Crystal & Symmetry & Case & Theory & Remark & Result & lab value \\
\hline
trigonal chromium iodide (CrI$_3$) & P3$_1$12, No. 151 & two-dimensional structure, 2 layers & PBE+D3(BJ) & - & highest spin moment of any atom 2.922 μB & - \\
Cr$_4$O$_4$BrCl$_3$ & - & two-dimensional structure & DFT (PBEsol) & - & highest spin moment of any atom 2.378 μB; mixing energy relative to isostructural CrOBr and CrOCl sheets -0.539 meV atom⁻¹ & - \\
As2Se3 & - & I substituting for Se (site 1 of 3) in a sheet, 16.7% I & SCAN & - & highest spin moment of any atom 0.335 μB & - \\
Ni$_2$SiO$_4$ spinel & - & - & DFT (PBE) & - & highest spin moment of any atom 1.576 μB & Ni2SiO4 (Pnma): ordered moment 2.08 μB (for Ni, the larger of two sites' moments, at 2 K, by neutron diffraction, on a powder) \\
BiI3-type FeCl$_3$ & - & - & DFT-LDA & not the ground state & highest spin moment of any atom 3.664 μB & ordered moment 4.3 μB (for Fe, at 4.2 K, by neutron diffraction) \\
cubic ordered ZnSe$_{0.25}$S$_{0.75}$ & P-43m, No. 215 & Fe atom occupying a Zn lattice site, 1 in 16 & DFT (PBEsol) & - & highest spin moment of any atom 3.186 μB & - \\
orthorhombic cadmium cobalt sulfide (Cd$_3$CoS$_4$) & Amm2, No. 38 & - & RPBE & - & highest spin moment of any atom 2.292 μB & - \\
NaCrSe2 & - & (11-20) film, about 8 Å thick (on the ordered crystal's own axes) & HSE06 hybrid DFT & - & highest spin moment of any atom 3.260 μB & - \\
monoclinic ordered Zr$_{0.25}$Ti$_{0.75}$O$_2$ & Pm, No. 6 & neutral Ti vacancy defect (site 2 of 3), 24-atom cell & r2SCAN meta-GGA & doubtful: differences from other cells or methods may come from unequal k-meshes, smearings or other settings & highest spin moment of any atom 0.651 μB & - \\
orthorhombic Ru-Co-Ni-Al compound Ru$_4$CoNiAl$_6$ & Cmmm, No. 65 & - & DFT (PBEsol) & - & highest spin moment of any atom 0.292 μB & - \\
rhombohedral MnBi$_2$Se$_2$Te$_2$ & R-3m, No. 166 & two-dimensional structure, 2 layers & DFT (PBE) & - & highest spin moment of any atom 4.226 μB & - \\
KFeCl4 & P21/c & - & r2SCAN meta-GGA & - & highest spin moment of any atom 3.906 μB & - \\
NaCl-type GdS(110) slab & - & 5.9 Å film & DFT (PBEsol) & not the ground state & highest spin moment of any atom 6.856 μB & - \\
spinel MgRh$_2$O$_4$ & - & Au atom occupying a Mg lattice site, 1 in 8 & DFT (PBE) & - & highest spin moment of any atom 0.069 μB & - \\
monoclinic titanium rhodium chloride (TiRhCl$_6$) & C2, No. 5 & two-dimensional structure, 2 layers & PBE+D3(BJ) & - & highest spin moment of any atom 0.412 μB & - \\
Ba2SrSn3O9 & P4/mmm & Fe substituting for Sn (site 1 of 2), 1 in 6 & DFT (PBEsol) & - & highest spin moment of any atom 3.172 μB & - \\
Cs2HfI6 & Fm-3m & neutral Cs vacancy, 36-atom cell & DFT (PBE) & - & highest spin moment of any atom 0.021 μB & - \\
orthorhombic Sr$_2$CrO$_4$Cl & Pbcm, No. 57 & neutral C interstitial defect, 32-atom cell & r2SCAN meta-GGA & doubtful & highest spin moment of any atom 1.333 μB & - \\
tetragonal Na$_2$CaOF$_2$ & P4/mmm, No. 123 & K atom occupying a Ca lattice site, under +1% of biaxial strain in the (001) plane (on the ordered crystal's own axes), 1 in 4 & DFT (PBEsol) & - & highest spin moment of any atom 0.293 μB & - \\
tetragonal rubidium hydride (RbH) & I4/mmm, No. 139 & neutral Rb vacancy defect, under -2% of biaxial strain in the (001) plane, 32-atom cell & DFT (PBEsol) & - & highest spin moment of any atom 0.025 μB & - \\
rhombohedral ordered AlAs$_{0.5}$Sb$_{0.5}$ & R3m, No. 160 & Sn atom occupying an Al lattice site (next to 3 As and 1 Sb), 1 in 14 & PBE0 & - & highest spin moment of any atom 0.087 μB & - \\
MnBi2Te4 & R-3m & - & AM05 & not the ground state & highest spin moment of any atom 4.147 μB & ordered moment 4.04 μB (for Mn, 10 K, neutron powder diffraction) \\
hexagonal CaSO$_4$ & P6$_2$22, No. 180 & neutral S vacancy defect, 36-atom cell & DFT (PBEsol) & doubtful & highest spin moment of any atom 0.553 μB & - \\
alpha-TiCl3 & R-3 & sheet, 2 layers & HSE06 hybrid DFT & - & highest spin moment of any atom 0.918 μB & - \\
trigonal Mg$_2$GeO$_4$ & P-3m1, No. 164 & N atom occupying an O lattice site (site 1 of 2), 1 in 16 & DFT (PBE) & doubtful & highest spin moment of any atom 0.476 μB & - \\
tolbachite (CuCl$_2$) & C2/m, No. 12 & two-dimensional structure, 1 layer & PBE0 & - & highest spin moment of any atom 0.656 μB & - \\
manganese tungstate & P2/c & - & HSE06 hybrid DFT & - & highest spin moment of any atom 4.511 μB & ordered moment 4.5 μB (wolframite, monoclinic P2/c, for Mn, 9 K, neutron diffraction) \\
MgSiO3 & Imm2 & Al substituting for Si (site 1 of 2), 1 in 6 & DFT (PBE) & - & highest spin moment of any atom 0.088 μB & - \\
rhombohedral SrCaScRuO$_6$ & R3, No. 146 & - & HSE03 & - & highest spin moment of any atom 2.166 μB & - \\
ilmenite NiTiO$_3$(0001) slab & R-3, No. 148 & 9.0 Å film & DFT (PBEsol) & - & highest spin moment of any atom 1.447 μB & - \\
trigonal ReWS$_3$Se & P3m1, No. 156 & - & DFT (PBE) & - & highest spin moment of any atom 0.001 μB; spin polarization around the Fermi energy 21.90 % & - \\
hexagonal SiO$_2$ & P6$_3$22, No. 182 & neutral O interstitial, 36-atom cell & DFT (PBEsol) & doubtful & highest spin moment of any atom 1.842 μB & - \\